We ran rVV10 on C5H5FBrN [P2_1/m] (at 6 GPa) and found that its hole effective mass (harmonic mean over directions) is 1.930 mₑ. We ran optPBE-vdW on LuCoGaO4 [Cm] and found that its largest local spin magnetic moment μ_spin is 2.424 μ_B. We ran GGA-PBEsol on CuCd2AlTe4 [I-42m] and found that its hole effective mass (harmonic mean over directions) is 0.187 mₑ, its isotropic shear modulus μ (Hill approximation) is 18.70 GPa, its modulus of elasticity (Hill average) is 49.78 GPa, its elastic stiffness c11 is 64.40 GPa and its elastic stiffness c12 is 40.51 GPa. When Tl4SSe [C2/m] (-2.4% biaxial strain in the (010) plane) is calculated with r2SCAN+rVV10, the maximum distance from S to its first-shell neighbors is 2.955 Å. We ran HSE on Au5Zn4Ge [P4/mmm] (remark: doubtful: it includes the strain energy of another functional's geometry) and found that its heat of formation is -0.15 eV per atom. When Ta3TiC2Pb2 [P3m1] is calculated with HSE, the bulk modulus is 158 GPa. When MgSnO2 [Pmmn] is calculated with SevenNet-0 (machine-learned potential), the mean atomic volume is 14.9 Å³/atom. We ran EV93 on Co2V2O7 [C2/c] and found that its largest local spin magnetic moment μ_spin is 2.542 μ_B. When CrSbS2 [C2/m] is calculated with r²SCAN, the net spin moment is 0.00 Bohr magnetons per atom. We ran WC on Nb2SiC [P6_3/mmc] (ε_biax = +2% in the (0001) plane) and found that its electronic density of states near the Fermi level (within about 0.2 eV) is 0.338 states/eV per atom. We ran r2SCAN+D3(BJ) on alpha-O and found that its electron band mass is 2.33 mₑ. When Ti2Ta2CoAl7 [Imm2] is calculated with MS0, the net spin moment is 0.12 Bohr magnetons per atom. When Cs2TlBr3 [Immm] is calculated with DFT-LDA (remark: doubtful: it includes the strain energy of another functional's geometry), the heat of formation is -1.65 eV per atom. When HgCdSeTe [P3m1] (uniaxial [1-100] strain of +1.2%) is calculated with r²SCAN, the total energy per atom referenced to zero strain is 0.414 meV per atom and the σ (uniaxial, tension positive) is 0.418 GPa. When Mg3SnSi2O8 [C2/m] is calculated with mTASK, the calculated band gap is 3.65 eV. When CsBe4Sb3 [P4/mmm] is calculated with r²SCAN, the calculated band gap is 0.00 eV. We ran GGA-PBEsol on K2AcBiS4 [P2/m] (remark: doubtful) and found that its hole effective mass (harmonic mean over directions) is 1.133 mₑ. When CoNi3Al4 [P4/mmm] is calculated with rVV10, the mean atomic volume is 12.1 Å³/atom. We ran PET-OMat-S (machine-learned potential) on Rb2PbHfSe4 [P2/m] and found that its isotropic shear modulus μ (Hill approximation) is 19.94 GPa, its modulus of elasticity (Hill average) is 49.81 GPa, its ν (Hill average) is 0.249, its speed of sound (longitudinal, polycrystalline) is 3.204 km/s, its transverse wave speed cT in a polycrystalline solid is 1.853 km/s and its elastic-constant Debye temperature TD is 194.6 K. We ran r²SCAN on Cu3N [Pm-3m] (+1.8% [001]/[110] shear strain) and found that its mean nearest-neighbour (NN) spacing is 1.893 Å, its shortest N–neighbor distance in the first coordination shell is 1.893 Å and its maximum distance from N to its first-shell neighbors is 1.893 Å. When Mg2Cu4SiGeS6Se2 [Cm] is calculated with DSH, the calculated lowest direct band-gap energy E_dir is 2.580 eV. When Ag3P11 [Cm] (ε_biax = -1% in the (100) plane) is calculated with GGA-PBEsol, the median photon energy of the optical transitions is 3.510 eV, the total energy per atom referenced to zero strain is 1.599 meV per atom and the mean in-plane normal stress in the tension-positive convention is -1.234 GPa. When V3Se4Te2 [P3m1] ((11-20)-layered antiferromagnetic order) is calculated with r2SCAN+D3(BJ), the electronic density of states near the Fermi level (within about 0.4 eV) is 0.584 states/eV per atom and the largest local spin magnetic moment μ_spin is 1.135 μ_B. We ran HSE06+D3(BJ) on HfTi2Te6 [P-31m] (ε_biax = -1.2% in the (0001) plane) (remark: doubtful: the average over energy may be far from the value at the Fermi level itself, and can even change the other way) and found that its electronic density of states near the Fermi level (within about 0.2 eV) is 0.248 states/eV per atom. When C10H22MnN4O16P4 [P-1] (at 5 GPa) is calculated with r2SCAN+rVV10, the mean atomic volume is 8.0 Å³/atom. In experiments on C10H22MnN4O16P4 (P-1) at ambient pressure, the volume is 9.59 Å³/atom (291 K, diffraction). We ran MACE-MPA-0 (machine-learned potential) on CuSbSe [Pmn2_1] and found that its bulk modulus is 59 GPa. When CrV2WN4 [P3m1] (P3m1 ordered phase, 14% dissimilar pairs) is calculated with SevenNet-0 (machine-learned potential), the highest phonon frequency at q = 0 for the cell used in the calculation is 676.8 cm^-1 and the total energy minus that of the P-6m2 configuration in which 18% of pairs are unlike is -31.58 meV per atom. When Rh3PtCu4 [P2/m] (at 12 GPa) is calculated with LAK, the electronic density of states near the Fermi level (within about 0.2 eV) is 0.742 states/eV per atom. We ran r²SCAN on Fe2As2O7 [C2/m] and found that its largest local spin magnetic moment μ_spin is 3.660 μ_B. We ran r2SCAN+rVV10 on TiW2 [P63/mmc] and found that its mean atomic volume is 17.0 Å³/atom. When PbCd2SSe2 [P3m1] (on the lattice of PbGe2SSe2) is calculated with HSE, the calculated lowest direct band-gap energy E_dir is 1.752 eV. We ran vdW-DF3-opt1 on Au2AgCu2In [P3m1] and found that its electronic density of states near the Fermi level (within about 0.2 eV) is 0.291 states/eV per atom.